[revPBE] Ga3AlP3As (R3m), neutral As vacancy, 32-atom cell: calculated widest gap near the Fermi level = 0.317 eV, calculated gap between filled and empty levels = 0.000 eV
[PBE0@PBE] AlBP₂, atomically thin sheet: calculated widest gap near the Fermi level = 3.186 eV, calculated gap between filled and empty levels = 3.186 eV
[LAK] ZrTiO4 (I-4m2), under -1% of biaxial strain in the (001) plane: calculated widest gap near the Fermi level = 2.922 eV, calculated gap between filled and empty levels = 2.922 eV [expt.: unstrained ZrTiO4 (alloy, Pbcn): band gap 3.65 eV (diffuse reflectance at room temperature)]
[GGA-PBE] rhombohedral indium sulfide (R-3c) (remark: doubtful: the k-points may have missed a band edge, or a crossing of bands): calculated widest gap near the Fermi level = 0.363 eV, calculated gap between filled and empty levels = 0.363 eV [expt.: In2S3 (β, I41/amd): band gap 2.0 eV]
[HSE] rutile TiO2 (P42/mnm): calculated widest gap near the Fermi level = 3.321 eV, calculated gap between filled and empty levels = 3.321 eV [expt.: band gap 3.0 eV (rutile, direct)]
[r²SCAN] antifluorite sodium oxide, neutral oxygen-site vacancy, 48 atoms per supercell: calculated widest gap near the Fermi level = 1.673 eV, calculated gap between filled and empty levels = 1.378 eV
[HSE] orthorhombic SrSnS₃ (Pnma), bismuth replacing tin, substitution level 1/8: calculated widest gap near the Fermi level = 0.794 eV, calculated gap between filled and empty levels = 0.000 eV, largest spin moment on one atom = 0.135 μB
[LDA] SiGe5N8 (Pm), neutral Ge interstitial, 28-atom cell: calculated widest gap near the Fermi level = 1.639 eV, calculated gap between filled and empty levels = 0.401 eV
[GGA-PBE] TiP2S6 (Fdd2), neutral Ti vacancy, 36-atom cell: calculated widest gap near the Fermi level = 0.933 eV, calculated gap between filled and empty levels = 0.933 eV
[B3LYP] K2TaNbO6 (Fm-3m), neutral K vacancy, 40-atom cell: calculated widest gap near the Fermi level = 3.055 eV, calculated gap between filled and empty levels = 0.000 eV, largest spin moment on one atom = 0.050 μB [expt.: undoped KTa0.5Nb0.5O3 (alloy): band gap 3.6 eV]
[r²SCAN+rVV10] cubic calcium fluoride: calculated widest gap near the Fermi level = 7.971 eV, calculated gap between filled and empty levels = 7.971 eV [expt.: band gap 12.1 eV]
[PBE0@PBE] 6H-zinc sulfide: calculated widest gap near the Fermi level = 4.204 eV, calculated gap between filled and empty levels = 4.204 eV [expt.: band gap 3.84 eV (6H)]
[GGA-PBEsol] H₂FeO₂, atomically thin sheet (remark: doubtful: the moment doesn't fit the electron count, so bands are partly filled on this k-mesh): calculated widest gap near the Fermi level = 0.337 eV, calculated gap between filled and empty levels = 0.000 eV
[HSEsol] trigonal GeSi₂ (P-3m1), carbon replacing germanium, substitution level 1/8: calculated widest gap near the Fermi level = 0.767 eV, calculated gap between filled and empty levels = 0.767 eV
[LDA] tetragonal KNaLi₂Se₂ (P4mm), antimony replacing selenium (site 1 of 2), substitution level 1/8: calculated widest gap near the Fermi level = 1.065 eV, calculated gap between filled and empty levels = 0.000 eV
[HSE] monoclinic Sn₂Si₃Ge₅ (Cm): calculated widest gap near the Fermi level = 0.594 eV, calculated gap between filled and empty levels = 0.594 eV